ordered NaCl<sub>0.75</sub>Br<sub>0.25</sub> (#221) / r2SCAN+D3(BJ) / E<sub>f</sub> -2.11 eV/atom
InGa4P2As3 (R3m), at 2 GPa / DFT (LDA) / calculated VBM–CBM gap 0.62 eV
Nb3Mo (Immm) / DFT-HSE06 / S-wave velocity of the polycrystalline material 2.153 km s⁻¹ / Debye temperature Θ<sub>D</sub> from the average sound velocity 281.5 K; vs expt.: Nb3Mo (alloy, Im-3m): Debye temperature = 305 K (calorimetric, low-temperature specific heat)
ordered AlAs<sub>0.5</sub>Sb<sub>0.5</sub> (#122) / DFT (LDA) / mean atomic volume 25.2 Å3/atom